Calculated properties

DFT-PBEsol predicts that CsGeI2Br [No. 47] ((001) biaxial strain, ε = +0.8%) has a unit cell dimension a of 4.368 Å, a b-axis lattice constant of 5.504 Å, a c-axis length of 7.910 Å, a theoretical density of 4.709 g cm⁻³, an avg. NN distance rNN of 3.091 Å and a minimum first-shell distance around I of 2.999 Å.
DFT-PBEsol predicts that B2 TiPd [No. 221] has a unit cell dimension a of 3.134 Å, a theoretical density of 8.325 g cm⁻³ and an avg. NN distance rNN of 2.714 Å. When it is measured, a = 3.18 Å (diffraction).
DFT (r2SCAN) predicts that ordered Mg0.5Cd0.25Zn0.25Se [No. 123] ((110) biaxial strain, ε = -2.25%) has a unit cell dimension a of 5.486 Å, a c-axis length of 5.386 Å, a theoretical density of 5.560 g cm⁻³, an avg. NN distance rNN of 2.693 Å, a minimum first-shell distance around Se of 2.693 Å and a longest center-to-vertex distance in the Se coordination polyhedron of 2.743 Å.
DFT-PBE predicts that rhombohedral germanium telluride has a unit cell dimension a of 4.218 Å, a c-axis length of 10.85 Å, a theoretical density of 5.967 g cm⁻³ and an avg. NN distance rNN of 2.849 Å. When it is measured, a = 4.17, c = 10.71 Å (rhombohedral) and the density is 6.19 g/cm³ (298 K).